Simulation summary

## Ti3B4O6N4 in P312
DFT (r2SCAN) results
volume: 11.0 Å³/atom

## phenakite-type Be2GeO4
hybrid DFT (HSE06) results
calculated band gap: 6.22 eV

## RuBe2H6 in R-3, neutral Ru vacancy
DFT (r2SCAN) results
change of the net moment by a vacancy: 0.00 μB

## ZnMgSiO4 in Imma
hybrid DFT (HSE06) results
calculated least direct gap: 4.86 eV

## NbOF3 in Cmcm
hybrid DFT (HSE06) results
calculated least direct gap: 4.04 eV
calculated band gap with spin-orbit coupling: 4.04 eV

## Mg2KPTe in C2/m, Si substituting for P (SiP)
r²SCAN, against HSE06's band edges results
defect's donor level, below the conduction-band bottom: 2.19 eV
defect's acceptor level, above the valence-band top: 1.36 eV
defect's deepest level, from the nearer band edge: 1.36 eV

## SnRhF7 in C222_1
DFT (r2SCAN) results
formation energy: -2.23 eV/atom

## IrOsTiMg in F-43m
DFT (r2SCAN) results
volume: 14.6 Å³/atom

## Hf3Zn5 in R-3m
DFT (r2SCAN) results
calculated band gap: 0.00 eV

## SnCa2O4 in Pbam
DFT (r2SCAN) results
binding energy of a hydrogen-like donor: 52.9 meV
orbital radius of a hydrogen-like donor: 11.6 Å
static permittivity that screens a point charge: 11.6

## GaY4LiSi2 in I4/mcm
DFT (r2SCAN) results
mean energy of a set of vacancies: 2.03 eV

## Cd2TeSe in R3m
r²SCAN+rVV10 results
formation energy: -0.60 eV/atom

## WTi3N6 in Ia-3
DFT (r2SCAN) results
bulk modulus: 249 GPa

## GaZnCuNi in F-43m
DFT (r2SCAN) results
bulk modulus: 155 GPa

## BiMgK in P4/nmm
r²SCAN+rVV10 results
bulk modulus: 24 GPa

## Fe2PdAu in Pmma
DFT (r2SCAN) results
volume: 14.3 Å³/atom

## ZnRe6Mo2W3Hf6 in C2, pair: Re W
a learned potential, in random cells that it relaxed and DFT didn't results
ordering energy by a learned potential, in cells that it relaxed and DFT didn't: 10 meV per atom

## Sn8BeLa16Ca7O48 in P1
hybrid DFT (HSE06) results
formation energy: -2.90 eV/atom

## CuBa2Ra2AsS3 in P6_3/mmc
DFT (r2SCAN) results
shear modulus: 26 GPa
Young's modulus: 66 GPa

## Ti2LaBaO5N in Pmc2_1
hybrid DFT (HSE06) results
net magnetic moment: 0.00 μB/atom

## AlNi3Fe2 in Cmcm, H at an interstitial site (H_i)
DFT (r2SCAN) results
binding energy of one added H atom: -0.19 eV
volume that one added H atom takes up: 1.0 Å³
change of the cell's net moment with one H atom added: -1.02 μB
net moment lost on adding one H atom: 1.02 μB

## TaSi2 in I4/mmm
DFT (r2SCAN) results
bulk modulus: 192 GPa
experiment: TaSi2 (P6422): bulk modulus 192.5 GPa (295 K, resonant ultrasound spectroscopy)

## IrCaO4 in P2_1
DFT (r2SCAN) results
bulk modulus: 118 GPa

## Pd6Ge2Bi in P-62m
r²SCAN+rVV10 results
density: 11.43 g/cm³
energy above competing phases: 10 meV/atom
cohesive energy: 4.59 eV/atom
states at Fermi level: 0.17 per eV per atom